Crystal & Symmetry & Case & lab value & Theory & Volume [Å3/atom] \\
\hline
monoclinic ordered Hf$_{0.25}$Ti$_{0.75}$O$_2$ & Cm & (001) in-plane biaxial strain of -1.2% & - & GFN1-xTB (tight binding) & 11.1 \\
ε-InSe & P-6m2 & +3% biaxial strain in the (0001) plane & - & PBE+D4 & 30.2 \\
hexagonal CHf & P6$_3$mc & - & - & SCAN & 15.3 \\
L10 PdZn & P4/mmm & ε_[001] = -1.6%, uniaxial & unstrained PdZn (P4/mmm): volume = 14.06 Å³/atom (diffraction) & PBEsol & 13.7 \\
tetragonal AgAl$_9$CuIr & P4mm & - & - & MACE-MPA-0 (machine-learned potential) & 15.2 \\
tetragonal OSZr & P$\bar{4}$m2 & under 5 GPa & OSZr (P213) at ambient pressure: volume = 15.40 Å³/atom (diffraction) & LDA & 16.4 \\
cubic AgF$_3$Rb & Pm$\bar{3}$m & initial space group: Pm-3m & AgF3Rb (I4/mcm): volume = 16.94 Å³/atom (diffraction) & LDA & 15.4 \\
hexagonal ordered Sn$_{0.5}$Si$_{0.5}$O$_2$ & P6$_3$mc & - & - & rigid-ion Morse (force field) & 22.5 \\
MnCoNi6 & P4/mmm & -0.8% biaxial strain in the (001) plane & - & MEAM (force field) & 11.1 \\
monoclinic O$_4$SiTi & C2 & (001) in-plane biaxial strain of +1.5% & - & PBE & 21.4 \\
monoclinic BeCd$_2$HgTe$_4$ & Pm & (010) in-plane biaxial strain of +1.5% & - & PET-MAD-S 1.6 (machine-learned potential) & 32.2 \\
TiNbCu4 & F-43m & - & - & SevenNet-0 (machine-learned potential) & 13.4 \\
monoclinic GeO$_8$Si$_2$Sn & Pm & (010) in-plane biaxial strain of -2% & - & rigid-ion Morse (force field) & 9.3 \\
L12 Fe$_3$Ga & Pm$\bar{3}$m & (001) in-plane biaxial strain of +1.5% & unstrained Fe3Ga (Pm-3m): volume = 12.67 Å³/atom (diffraction) & PBEsol & 11.9 \\
tetragonal GaLa$_2$O$_6$Ru & P4/mmm & - & - & PBEsol & 11.8 \\
tetragonal BaO$_2$Sn & P4mm & - & - & PBE+D3 & 18.7 \\
hexagonal ordered Na$_{0.5}$Li$_{0.5}$O & P6$_3$/mmc & - & - & PBEsol & 10.3 \\
tetragonal CsO$_6$V$_2$Y & P4/mmm & - & - & PET-OMat-S (machine-learned potential) & 12.3 \\
Ta2WCrP4 & P3m1 & - & - & PBEsol & 14.3 \\
orthorhombic N$_2$OSi$_2$ & Cmc2$_1$ & under 5 GPa & N2OSi2 (Cmc21) at ambient pressure: volume = 11.82 Å³/atom (diffraction) & PBEsol & 11.5 \\
KTi2CP & P4mm & -2.25% biaxial strain in the (110) plane & - & LDA & 20.0 \\
rhombohedral NiRuSi$_4$ & R$\bar{3}$m & - & - & PBE & 14.3 \\
tetragonal BiCs$_2$I$_6$Li & P4/mmm & - & - & PBE & 47.5 \\
orthorhombic FeNi$_3$ & Pmmm & - & FeNi3 (Pm-3m): volume = 11.14 Å³/atom (diffraction) & EAM (force field) & 11.1 \\
rhombohedral HLi$_2$N & R3m & - & - & SevenNet-0 (machine-learned potential) & 8.6 \\
tetragonal Cu$_2$SiTe$_4$Zn & I$\bar{4}$2m & - & - & MACE-MPA-0 (machine-learned potential) & 27.6 \\
tetragonal AlN$_2$Y & P$\bar{4}$m2 & - & - & PBE & 14.2 \\
cubic CdCl$_3$Cs & Pm$\bar{3}$m & - & volume = 28.12 Å³/atom (diffraction) & SevenNet-0 (machine-learned potential) & 30.5 \\
LuGe2TaO6 & Fm-3m & - & - & PBEsol & 13.4 \\
fluorite CdF$_2$ & - & (001) in-plane biaxial strain of -3.6% & unstrained CdF2 (Fm-3m): volume = 13.03 Å³/atom (diffraction) & r2SCAN+D4 & 12.4 \\
cubic ordered Sc$_{0.75}$In$_{0.25}$N & Pm$\bar{3}$m & - & - & r2SCAN & 11.7 \\
orthorhombic Ga$_2$In$_2$SeTe$_3$ & Pmm2 & under 1.5 GPa & - & PBEsol & 25.2 \\